{"compound": "OsPd12Pt12Cu7", "space_group": "Pm-3m", "method": "revTPSS", "average volume per atom [Å3/atom]": 14.1}
{"compound": "Rb3Au", "space_group": "Cmcm", "method": "r2SCAN+rVV10", "average volume per atom [Å3/atom]": 53.6}
{"compound": "KSbTe", "space_group": "P2_1/m", "method": "r2SCAN+rVV10", "average volume per atom [Å3/atom]": 37.9}
{"compound": "indium", "space_group": "Cmcm", "method": "r2SCAN+rVV10", "average volume per atom [Å3/atom]": 26.3, "lab value": "In (I4/mmm): volume 25.49 Å³/atom (diffraction)"}
{"compound": "CaNiPt4", "space_group": "P-6m2", "method": "DFT (r2SCAN)", "average volume per atom [Å3/atom]": 17.4}
{"compound": "Sn(AsO4)(OH)·H2O", "space_group": "P-1", "method": "DFT (r2SCAN)", "average volume per atom [Å3/atom]": 11.6}
{"compound": "Mn4Co4Rh4SnSb3", "space_group": "P4mm", "method": "DFT (r2SCAN)", "average volume per atom [Å3/atom]": 14.4}
{"compound": "NaSnP", "space_group": "R3m", "method": "r2SCAN+rVV10", "average volume per atom [Å3/atom]": 25.6}
{"compound": "Cs2Ir5O10", "space_group": "C2/m", "method": "DFT (r2SCAN)", "average volume per atom [Å3/atom]": 17.4}
{"compound": "AcRu2Ge2", "space_group": "I4/mmm", "method": "DFT (PBEsol)", "average volume per atom [Å3/atom]": 19.2}
{"compound": "Ti2Mo2Ru", "space_group": "I4/mmm", "method": "DFT (r2SCAN)", "average volume per atom [Å3/atom]": 15.2}
{"compound": "Nb4In2SnB2", "space_group": "P-6m2", "method": "r2SCAN+rVV10", "average volume per atom [Å3/atom]": 17.4}